We ran SevenNet-0 (machine-learned potential) on zinc-blende GaAs (F-43m) (-2% biaxial strain in the (001) plane) and found that its strain energy is 5.035 meV per atom and its average of the two in-plane principal stresses (tension taken as positive) is -1.711 GPa.
We ran DFT (PBEsol) on CrTaN₂ (P4/mmm) (no spin) (remark: doubtful: it includes the strain energy of another functional's geometry) and found that its total energy with respect to the ferromagnetically initialized calculation is 493.2 meV per Cr atom.
We ran WC on a sheet of CoO₂ and found that its vacuum work function is 7.75 eV.
When TaW2ReSe8 (Pmm2) (-0.8% uniaxial strain along [001]) is calculated with PBE+D3(BJ) (remark: doubtful), the maximum local spin moment is 0.240 μB.
When MgZn₂O₃ (P6₃mc) (at 6 GPa) is calculated with DFT (r2SCAN), the volume is 11.4 Å3/atom.
We ran DFT (PBEsol) on Al₄Sb₃As (P4̄3m) and found that its lowest optical phonon frequency at Γ (imaginary shown as negative) is 64.31 cm^-1.
When Ga₂Al₃P₃As₂ (Cm) (-4.5% biaxial strain in the (100) plane, other dimensions held) is calculated with PBE+D3, the effective mass of electrons is 0.33 m_e.
We ran r²SCAN+rVV10 on ZnSn₃O₄ (P4mm) (at 1.5 GPa) and found that its volume is 16.2 Å3/atom.
When CdBe4Au3 (R3) is calculated with SCAN (remark: doubtful: it includes the strain energy of another functional's geometry), the formation energy from the elements is -0.20 eV atom⁻¹.
When h-BN (P63/mmc) (+2% uniaxial strain along [1-100], other dimensions held) is calculated with rev-vdW-DF2, the mean distance to the closest neighbouring atom is 1.459 Å, the minimum first-shell coordination distance d_min of B is 1.459 Å and the distance from boron to the furthest atom in its first coordination sphere is 1.473 Å.
When Si₂CGe (I4̄2d) (-1.5% biaxial strain in the (100) plane) is calculated with PET-OMat-S (machine-learned potential), the lowest optical phonon frequency at Γ (imaginary shown as negative) is 145.6 cm^-1.
When NaAgH₂O₂ (P2₁2₁2) is calculated with DFT (PBEsol), the calculated energy band gap is 1.40 eV.
When InCo₃Ga₂O₉ (Cmcm) is calculated with PBE+U, the lattice constant a is 9.637 Å, the lattice constant b is 5.605 Å and the lattice constant c is 12.16 Å.
When LaBiAl₂O₆ (P4/nbm) is calculated with LAK, the hole conductivity effective mass (directional harmonic mean) is 1.085 m_e.
We ran SevenNet-0 (machine-learned potential) on Al₂SeS (Pmn2₁) (remark: doubtful: it relaxed to a cell whose proportions differ from the given one's by over 8%) and found that its bulk modulus B_0 is 19 GPa.
We ran DFT (r2SCAN) on VNb₂TaS₈ (Cmmm) and found that its magnetic moment per atom is 0.24 μ_B/atom.
We ran DFT (r2SCAN) on YNiC₂ (Amm2) (on the lattice of LaNiC2) and found that its density of states within about 0.2 eV of the Fermi energy is 0.290 states/eV per atom and its average Fermi velocity is 4.191 10⁵ m/s.
When WVN₂ (P4/mmm) is calculated with SevenNet-l3i5 (machine-learned potential) (remark: without LO-TO splitting), the maximum zone-center phonon frequency (no LO-TO splitting) is 477 cm^-1.
We ran PET-OMat-S (machine-learned potential) on WVC2 (P3m1) and found that its formation energy from the elements is 0.26 eV atom⁻¹.
We ran GW (G0W0 from PBE) on rock-salt RbI and found that its calculated E_g^dir is 6.086 eV. Experiment gives it a band gap of 6.24 eV (from Wannier series limit, n=1 and 2 lines, optical exciton series).
When MnFe₂Ni₉ (Cmmm) (at 9 GPa) is calculated with DFT (PBEsol), the distance from manganese to the furthest atom in its first coordination sphere is 2.461 Å and the change in cell volume is -3.728 %.
When LaGa₃Te₄ (I422) is calculated with r²SCAN+rVV10, the density of states within about 0.2 eV of the Fermi energy is 0.363 states/eV per atom.
When RhCuAl4 (I422) is calculated with PET-OMat-S (machine-learned potential), the formation energy from the elements is -0.42 eV atom⁻¹.
We ran DFT (PBEsol) on Sr₅W₅Si₆ (Cm) and found that its calculated density is 6.870 g cm⁻³, its mean distance to the closest neighbouring atom is 2.629 Å, its lattice constant a is 10.62 Å, its lattice constant b is 13.10 Å, its lattice constant c is 7.360 Å and its lattice parameter β (conventional cell) is 133.9 °.
We ran PBEsol+D3 on Cs₂Sr₂Cl₃Br₃ (P4̄m2) (remark: doubtful: it includes the strain energy of another functional's geometry) and found that its formation energy from the elements is -2.55 eV atom⁻¹.
We ran PBE0@PBE on KSrCO₃F (P6̄m2) (+1% biaxial strain in the (11-20) plane) and found that its calculated E_g^dir is 6.564 eV. Experiment gives unstrained KSrCO3F (P-6m2) an optical gap of 6.36 eV (single crystal, UV transmission cut-off wavelength).
When Mg2ZnO3 (P-3m1) (-1% uniaxial strain along [0001]) is calculated with DFT (PBE), the volume is 9.7 Å3/atom.
When LaLuO₃ (P2₁/m) (+2.4% biaxial strain in the (100) plane) is calculated with HSE06@PBE, the calculated E_g^dir is 5.822 eV. In the lab, LaLuO3 (Pnma) shows an optical gap of 5.6 eV (at an unstated temperature, on a single crystal).
When LuNbO₄ (P4̄m2) is calculated with revTPSS, the calculated energy band gap is 1.47 eV.
When WZrS₃Se (P3m1) (at 2 GPa) is calculated with GFN1-xTB (tight binding) (remark: doubtful: it relaxed to a cell whose proportions differ from the given one's by over 8%), the calculated energy band gap is 0.00 eV.
When KZnP (P63/mmc) (-1% biaxial strain in the (0001) plane) is calculated with DFT (r2SCAN), the volume is 23.6 Å3/atom. In the lab, unstrained KZnP (P63/mmc) shows a volume of 24.48 Å³/atom (diffraction).
When 2H-TaS2 (P63/mmc) is calculated with vdW-DF-cx, the calculated energy band gap is 0.00 eV.